First-principles data

MnS in R-3m / PET-OMat-S (machine-learned potential) / volume 15.4 A^3/atom [observed: MnS (F-43m): volume = 21.95 Å³/atom (diffraction)]
tetragonal lanthanum cobalt copper antimonide La2CoCuSb4 in #115 / MACE-MPA-0 (machine-learned potential) / volume 25.0 A^3/atom
high quartz (O2Si) / SevenNet-l3i5 (machine-learned potential) / volume 14.0 A^3/atom [observed: volume = 13.23 Å³/atom (diffraction)]
rhombohedral copper chromium gallium oxide Cu2Cr3GaO8 in #166 / PBE+U / volume 10.8 A^3/atom
hexagonal indium gallium aluminum oxide In2GaAlO6 in #187, +2.4% uniaxial deformation along [0001], cell otherwise fixed / HSE06@PBE / calculated direct gap E_g,dir 3.537 eV
cubic Sc2MgTl intermetallic in #225, keeping the Li2MgTl lattice / DFT (PBEsol) / average distance from each atom to its closest neighbor 2.884 angstrom / average of the 8 shortest interatomic distances from the Sc site 2.884 angstrom
orthorhombic AsIn6P5 in #21, +2% equibiaxial strain in (001) / DFT (PBEsol) / elastic strain energy 5.141 meV/atom / average in-plane normal stress (+ tensile, − compressive) 1.630 GPa
cubic CdF3K / GW (G0W0 from PBE) / calculated direct gap E_g,dir 7.582 eV
trigonal cesium manganese nickel iodide Cs2MnNiI6 in #164, ε_[1-100] = -3.6%, uniaxial / DFT (PBE) / mean ε_trans 0.967 %
trigonal titanium niobium nitride Ti2NbN3 in #164, -1% equibiaxial strain in (0001) / DFT (PBE) / unit cell dimension a 3.006 angstrom / cell parameter along the c axis 7.571 angstrom / ρ 6.465 g/cm3 / average distance from each atom to its closest neighbor 2.129 angstrom / shortest Nb–X distance (X in the first shell) 2.199 angstrom / maximum first-shell bond length around niobium 2.199 angstrom
monoclinic calcium vanadium nitride Ca2VN3 in #15, +2.25% equibiaxial strain in (001) / PET-OMAD-S (machine-learned potential) / volume 14.1 A^3/atom [observed: unstrained Ca2VN3 (C2/c): volume = 14.09 Å³/atom (293 K, diffraction)]
Ta in Im-3m / DFT (PBEsol) / volume 17.7 A^3/atom [observed: volume = 18.01 Å³/atom (diffraction)]
tetragonal strontium cobalt molybdenum oxide Sr5Co2MoO10 in #139 / PBE+U / largest atomic spin magnetic moment 2.220 μB
Cu2SSe in P4mm / rev-vdW-DF2 (remark: doubtful) / ρ 5.533 g/cm3 / cell parameter along the c axis 5.164 angstrom
hexagonal CdN2Si in #187 / r2SCAN+rVV10 / volume 14.1 A^3/atom
monoclinic Cd2Hg2SeTe3 in #8 / hybrid DFT (HSE06) / calculated VBM–CBM gap 0.25 eV
monoclinic tin silicide Sn5Si7 in #8, under biaxial strain of +2% in the (001) plane, other dimensions fixed / DFT (r2SCAN) / average distance from each atom to its closest neighbor 2.511 angstrom / shortest Si–X distance (X in the first shell) 2.388 angstrom / maximum first-shell bond length around silicon 2.666 angstrom
TaNi3Cu3Ga in Pmmm / AM05 / density of states N(E) averaged over approximately E_F ± 0.2 eV 0.947 states/eV per atom
rhombohedral As4Ga5P in #160, +1% equibiaxial strain in (0001) / GFN1-xTB (tight binding) / elastic strain energy 1.719 meV/atom / average in-plane normal stress (+ tensile, − compressive) 1.166 GPa
hexagonal tantalum molybdenum selenide TaMoSe4 in #187 / DFT (r2SCAN) / density of states N(E) averaged over approximately E_F ± 0.2 eV 0.414 states/eV per atom
hexagonal tungsten rhenium selenide WReSe4 in #187 / DFT (PBE) (remark: doubtful: it includes the strain energy of another functional's geometry) / formation enthalpy -0.27 eV atom⁻¹
TaWS2Se2 in P3m1, +1% biaxial strain in the (0001) plane / DFT (r2SCAN) / calculated VBM–CBM gap 0.00 eV
orthorhombic GeSe2Sn in #31, +3.6% equibiaxial strain in (010) / rev-vdW-DF2 / elastic strain energy 14.38 meV/atom / average in-plane normal stress (+ tensile, − compressive) 2.349 GPa
trigonal Mo2SSe2Te in #156 / PBE+D3(BJ) / volume 20.1 A^3/atom
hexagonal tantalum niobium nitride TaNbN2 in #187, ε_[0001] = -2%, uniaxial / DFT (PBE) / mean ε_trans 0.356 %
Ge11Sn in P3m1 / GFN1-xTB (tight binding) / G_H 28.22 GPa / polycrystalline Young's modulus (Hill) 74.30 GPa / elastic modulus C11 104.7 GPa / elastic modulus C12 50.20 GPa / elastic modulus C13 45.08 GPa / elastic modulus C33 117.7 GPa
BaCaCr2O6 in P4/mmm / MACE-MPA-0 (machine-learned potential) (remark: not the ground state) / volume 12.0 A^3/atom
RhCo in Imma / DFT (PBE) / volume 12.7 A^3/atom
Ca2TiPbO6 in Fm-3m / LAK / effective mass of electrons 0.37 m0
tetragonal potassium sodium tantalum oxide KNaTa2O6 in #123 / SevenNet-l3i5 (machine-learned potential) / G_H 105.7 GPa / polycrystalline Young's modulus (Hill) 267.4 GPa / elastic modulus C11 418.1 GPa / elastic modulus C12 75.96 GPa / elastic modulus C13 73.22 GPa / elastic modulus C33 423.2 GPa
monoclinic CGe2Sn2 in #8 / vdW-DF-C09 (remark: doubtful) / density of states N(E) averaged over approximately E_F ± 0.2 eV 0.078 states/eV per atom
Ge2Si in I-4m2, +2% biaxial strain in the (110) plane, other dimensions held / DFT (r2SCAN) / average distance from each atom to its closest neighbor 2.444 angstrom / shortest Ge–X distance (X in the first shell) 2.436 angstrom / maximum first-shell bond length around germanium 2.475 angstrom